compound  symmetry  case  theory  result  measured
Ca2Si  Fm-3m  -  PET-OMAD-S (machine-learned potential)  volume 29.6 Å³ per atom  -
zinc-blende ZnSe  F-43m  (001)-plane biaxial strain: +2.4%, cell clamped out of plane  DFT (PBE)  calculated smallest direct gap 0.915 eV  unstrained ZnSe (F-43m): band gap = 2.8 eV (bulk)
layered alpha-lithium aluminum oxide  -  -  r2SCAN meta-GGA  calculated smallest direct gap 7.632 eV  -
ZrW2  Fd-3m  -  r2SCAN meta-GGA  volume 18.3 Å³ per atom  volume = 18.36 Å³/atom (diffraction)
ordered In0.5Al0.5P  P3m1  -  DFT (PBEsol)  elastic constant C33 153.2 GPa; elastic constant C44 30.22 GPa; Poisson's ratio (Hill average) 0.290; Vickers hardness (empirical estimate) 5.587 GPa; longitudinal speed of sound in a polycrystal 5.804 km/s; transverse speed of sound in a polycrystal 3.158 km/s  -
antifluorite sodium sulphide  -  (110) plane strained biaxially by +1.5%  PBE0@PBE  calculated band gap 4.08 eV  -
yttrium zirconium boride YZr3B8  P6/mmm  -  DFT (PBEsol)  transverse speed of sound in a polycrystal 6.156 km/s; elastic Debye temperature 918.3 K  -
KLaS2  R-3m  -  DFT (PBEsol)  elastic Debye temperature 281.4 K  -